Computed values

Zr2Te (zirconium telluride) (P63/mmc), on the lattice of Zr2Se; r2SCAN; average nearest-neighbor distance 2.833 Å; average distance from the Te site to its 6 nearest neighbors 2.833 Å
Mo3Ag intermetallic (P2/m); r2SCAN+SOC; density of states within about 0.2 eV of the Fermi energy 0.729 states/eV per atom; average electron speed at the Fermi level 3.941 10⁵ m/s
GaIn4P2As3 (I-4m2); r2SCAN (remark: without LO-TO splitting); highest optical phonon frequency at Γ 325 cm-1
Hg4ZnSe5 (R3m); PBEsol; calculated bandgap 0.00 eV
4H-SnS2 (P63mc); B3LYP; calculated bandgap 2.68 eV; vs measured: band gap 2.22 eV (4-layer polytype, optical absorption)
Ta4CuAu2 intermetallic (Cmmm); HSE06; calculated bandgap 0.00 eV
ordered SrS0.5Se0.5 (R-3m); PBEsol; mean atomic volume 28.1 A^3/atom
Ti4Fe intermetallic (I4/m), at 12 GPa; PET-OMat-S (machine-learned potential); mean atomic volume 14.2 A^3/atom